With HSE06@PBE, we obtain for GaS (R3m, no. 160) a calculated minimum vertical band gap of 2.476 eV. In the lab, GaS (P63/mmc) shows a smallest direct gap of 2.79 eV (powder, diffuse reflectance). With PBE+D3, we obtain for K2AuCl3 (P-3m1) a calculated minimum vertical band gap of 1.316 eV. With r²SCAN, we obtain for cubic NaTaO3 ((001)-plane biaxial strain: +3%, cell clamped out of plane) an energy relative to the unstrained structure of 34.31 meV per atom and a mean in-plane stress (negative in compression) of 14.06 GPa. Calculations on Sn2Si2CGe3 (Amm2, no. 38) (ε_[010] = +1%, uniaxial) with GGA-PBEsol yield a volume of 21.3 Å³/atom.